Computed values

As measured, PbO (Pbcm) has a volume of 19.22 Å³/atom (diffraction). At the revPBE+D3(BJ) level, massicot (lead monoxide) shows a mean atomic volume of 19.2 A^3/atom.
At the MACE-MPA-0+D3(BJ) (machine-learned potential) level, Lu4S5O in C2 shows a mean atomic volume of 21.0 A^3/atom.
At the optB88-vdW level, TiNbO4 in Cmmm shows a mean atomic volume of 11.3 A^3/atom.
According to SevenNet-0+D3(BJ) (machine-learned potential), Cd2In2O5 in P-3m1 has a mean atomic volume of 13.5 A^3/atom.
At the PBE level, CsKPtC2 in P3m1 shows a mean atomic volume of 27.7 A^3/atom.
According to PET-MAD-S 1.6 (machine-learned potential), Mg2SnSiN4 in I-4 has a mean atomic volume of 12.2 A^3/atom.
When Al (Fm-3m) is measured, the volume is 16.60 Å³/atom (diffraction). According to PBE, dhcp Al in P63/mmc has a mean atomic volume of 16.6 A^3/atom.
According to r2SCAN+rVV10, CoNiIrSi6 in Imm2 has a mean atomic volume of 13.4 A^3/atom.
According to PBE, CuPt-ordered InGaAs2 in R3m has a mean atomic volume of 27.0 A^3/atom.
Experimentally, TiO2 (P42/mnm) has a volume of 10.39 Å³/atom (300 K, diffraction). At the r2SCAN level, TiO2 in P6222 shows a mean atomic volume of 19.8 A^3/atom.
In the lab, PdGe (Pnma) shows a volume of 15.75 Å³/atom (diffraction). According to CHGNet 0.3.0 (machine-learned potential), MnP-type palladium monogermanide in Pnma has a mean atomic volume of 16.7 A^3/atom.
At the r2SCAN level, InGaS3 in R3c shows a mean atomic volume of 20.2 A^3/atom.
According to PBEsol, La2LiAg3 in R-3m has a mean atomic volume of 21.9 A^3/atom.
In experiments on KY2CuS4 (Cmcm), the volume is 22.50 Å³/atom (diffraction). At the r2SCAN+D3(BJ)-ATM level, KY2CuS4 in Cmcm shows a mean atomic volume of 22.4 A^3/atom.
In the lab, Na6MnCl8 (Fm-3m) shows a volume of 23.59 Å³/atom (diffraction). At the MACE-MPA-0 (machine-learned potential) level, Suzuki phase Na6MnCl8 shows a mean atomic volume of 24.4 A^3/atom.
Experimentally, MgSc2Ga2 (P4/mbm) has a volume of 20.07 Å³/atom (293 K, diffraction). At the PBEsol level, MgSc2Ga2 in P4/mbm shows a mean atomic volume of 19.4 A^3/atom.
Experimentally, ZnS (F-43m) has a volume of 19.78 Å³/atom (diffraction). According to rSCAN, zinc-blende ZnS has a mean atomic volume of 19.4 A^3/atom.
At the r2SCAN level, Nb4TaVC2N4 in Cm shows a mean atomic volume of 10.7 A^3/atom.
Experimentally, GaAs (F-43m) has a volume of 22.59 Å³/atom (diffraction). At the SevenNet-0 (machine-learned potential) level, 2H-gallium(III) arsenide shows a mean atomic volume of 23.8 A^3/atom.
According to r2SCAN, La3Sc in Pm-3m has a mean atomic volume of 33.8 A^3/atom.
When MoSi2 (I4/mmm) is measured, the volume is 13.42 Å³/atom (diffraction). According to PBE, alpha-MoSi2 in I4/mmm has a mean atomic volume of 13.6 A^3/atom.
According to PBEsol, In4Ga2As2PSb3 in C2 has a mean atomic volume of 28.6 A^3/atom.
According to PBE, SnSi2Ge3 in Imm2 has a mean atomic volume of 24.3 A^3/atom.
Experimentally, GaS (P63/mmc) has a volume of 21.57 Å³/atom (diffraction). According to SevenNet-0+D3(BJ) (machine-learned potential), gallium(II) sulfide (GaS) in R-3m has a mean atomic volume of 21.7 A^3/atom.
According to PET-MAD-S 1.6 (machine-learned potential), Hf2NbTaTiC5 in Imm2 has a mean atomic volume of 11.5 A^3/atom.
According to PET-OMat-S (machine-learned potential), Mg6SiSnGe in Imm2 has a mean atomic volume of 23.2 A^3/atom.
According to MACE-MPA-0 (machine-learned potential), CuAlTi2O6 in R3 has a mean atomic volume of 10.1 A^3/atom.
At the PET-OMat-S (machine-learned potential) level, Sn2Pb6Se5Te3 in Pm shows a mean atomic volume of 31.7 A^3/atom.
According to PBEsol, Mg2Pt2TiMnO8 in C2/m has a mean atomic volume of 12.0 A^3/atom.
In the lab, IrSbS (Pca21) shows a volume of 18.23 Å³/atom (diffraction). At the LDA level, IrSbS in Pmn21 shows a mean atomic volume of 18.7 A^3/atom.
According to PBE, GeSiC in C2/m has a mean atomic volume of 14.7 A^3/atom.
According to PBE+D3(BJ), MoCrO5S in Pm has a mean atomic volume of 17.2 A^3/atom.